monoclinic In2GaAlSbAs3 in Cm, [100] axis strained uniaxially by -4.5% by B3LYP (remark: doubtful: the step to a band edge, which was taken from another method's bands, may not hold here) => calculated smallest direct gap 0.850 eV
anatase-type ZrO2 in I41/amd by GW (G₀W₀@PBE) => calculated smallest direct gap 5.890 eV [measured: ZrO2 (monoclinic, P21/c): smallest direct gap = 5.3 eV (electron energy loss spectroscopy)]
orthorhombic KSnI2Br in Amm2, 1.5 GPa by DFT-r2SCAN => calculated smallest direct gap 0.244 eV
GeBi3SbTe7 in P3m1 by HSE06@PBE (remark: doubtful: the step to a band edge, which was taken from another method's bands, may not hold here) => calculated smallest direct gap 0.595 eV